DFT results

1. orthorhombic GaTlO₂ (space group #46): DFT-HSE06 calculated Eg (direct) 3.27 eV
2. trigonal SnAu₃CsSi₂Te₆ (space group #143): r2SCAN+rVV10 magnetic moment per atom 0.00 μ_B/atom
3. Y3GeSe2 (space group Immm), spin-orbit: if heavy: phonons alone in r2SCAN, at 300 K resistivity due to phonon scattering at room temperature, calculated with the r2SCAN functional and any correction for spin-orbit interaction 20.01 micro-ohm cm, electronic mean free path ℓ at room temperature from r²SCAN, with any spin–orbit coupling correction included 11.6 nm
4. triclinic Ta₇Cu₃O₁₉ (space group #2), (011̄) face: r2SCAN+U γ_surf 1.15 J/m²
5. triclinic Ti₂P₄O₁₃S (space group #1): r2SCAN+rVV10 volumetric mass density 2.85 g/cm^3, formation energy with respect to competing phases 95 meV atom⁻¹, cohesive energy 5.69 eV/atom
6. tetragonal BaTl₄Te₃ (space group #130): r2SCAN+rVV10 average volume per atom 35.3 Å3/atom
7. GaS (space group C2/m): HSE06+D3 calculated Eg (direct) 2.67 eV, volumetric mass density 4.04 g/cm^3, formation energy with respect to competing phases 32 meV atom⁻¹; vs expt.: GaS (P63/mmc): smallest direct gap = 2.79 eV (powder, diffuse reflectance); GaS (hexagonal, P63/mmc): density = 3.75 g/cm³
8. trigonal Zr₃Mg₂C₂O₃ (space group #156): DFT-r2SCAN calculated VBM–CBM gap 0.00 eV
9. triclinic TiIn₂S₅ (space group #2), (001) face: r2SCAN+rVV10 valence band maximum below the vacuum level 6.51 eV
10. rhombohedral Ga₂CuLi₄ (space group #166), (101̄1) face: DFT-r2SCAN γ_surf 0.66 J/m²
11. monoclinic Zr₄Hf₈MgLi₃N₁₆ (space group #12): DFT-r2SCAN transparency bandwidth above the lowest plasmon energy 0.39 eV, width of the energy window where the principal components of Re ε differ in sign 0.00 eV, chroma C* 20, L* colour parameter 35, a* (redness/greenness) 8, CIELAB b* -18
12. cubic SnInTa₆ (space group #200): DFT-r2SCAN magnetic moment per atom 0.00 μ_B/atom
13. MgZnF4 (space group Cmmm), temperature: 300: Boltzmann equation in PET-MAD, on a structure that the potential relaxed and DFT didn't directionally averaged lattice contribution to the thermal conductivity at room temperature (MLFF + BTE) 10.20 W m-1 K-1, MLIP-BTE lattice thermal conductivity κL in the best-conducting direction at room temperature 13.92 W m-1 K-1, lattice thermal conductivity along the least conductive direction at room temperature (BTE, machine-learned potential) 8.30 W m-1 K-1, ratio of maximum to minimum directional lattice thermal conductivity at room temperature from the Boltzmann transport equation with a machine learning interatomic potential 1.68, mean lattice contribution to the thermal conductivity at room temperature with all elements monoisotopic (Boltzmann equation, machine-learnt potential) 10.33 W m-1 K-1, MLIP-BTE average phonon linewidth normalized by frequency at room temperature 2.30 %
14. tetragonal TaHfC₂ (space group #141): DFT-r2SCAN average volume per atom 11.7 Å3/atom
15. monoclinic Nb₂ON₂F (space group #12): DFT-r2SCAN volumetric mass density 5.07 g/cm^3, formation energy with respect to competing phases 115 meV atom⁻¹, cohesive energy 6.29 eV/atom, density of states at the Fermi level 0.23 per eV per atom
16. orthorhombic CeSr₂S₄ (space group #55): DFT-HSE06 calculated VBM–CBM gap 2.28 eV
17. Cu2MoO4 (space group P2/c), temperature: 900, bands: hse06, carriers: holes, doping: 19: strained cells' stresses (r2SCAN+U) longitudinal (P-wave) modulus fed into AMSET 106 GPa
18. triclinic ordered Na₀.₅Li₀.₅VMoO₆ (space group #2): r2SCAN+rVV10 compression modulus 69 GPa
19. TiO2 (space group Pbcn), gap: HSE06, wavelength: 405, thickness: 500: an independent-particle absorption spectrum (r2SCAN, shifted to HSE06's gap) calculated offset of the absorption edge above Eg 0.18 eV, refractive index at 405 nm 2.70, refractive-index anisotropy at 405 nm 0.124; vs expt.: TiO2 (phase not stated): refractive index = 2.7 (at 632 nm, 298 K); TiO2 (rutile, P42/mnm): size of the birefringence = 0.2871 (single crystal, at 589 nm, positive uniaxial)
20. Co25Ni4 (space group I-43m): r2SCAN, for the best-conducting or the mean polarisation lowest plasmon energy (best-conducting or mean polarization) 6.44 eV
21. triclinic BiNa₃Sb₂Se₆ (space group #2): G0W0 from r2SCAN (with r2SCAN's spin-orbit coupling added) calculated direct QP gap (G₀W₀+SOC) 1.64 eV, calculated energy of the minimum direct gap above Eg in G₀W₀ with SO coupling 0.11 eV
22. tetragonal Pb₂Nd₂Ca₄CO (space group #123): DFT-r2SCAN average volume per atom 24.6 Å3/atom
23. orthorhombic W₃Lu₂O₁₂ (space group #32): HSE06, on the structure from r2SCANh, of the electrons alone, at long wavelengths HSE06 refractive index 1.747, HSE06 birefringence 0.041
24. rhombohedral Mo₇Sm₇O₃₀ (space group #148): r2SCAN+U, quasi-harmonic to first order orientation-averaged CLTE at room temperature calculated with r²SCAN+U 7.3 ppm/K, average linear CTE (300–1000 K, r2SCAN+U) 8.3 ppm/K, Grüneisen γ (r²SCAN+U, 300 K) 1.21, isochoric thermal pressure coefficient γV at room temperature from r2SCAN with a Hubbard U correction 3.06 MPa/K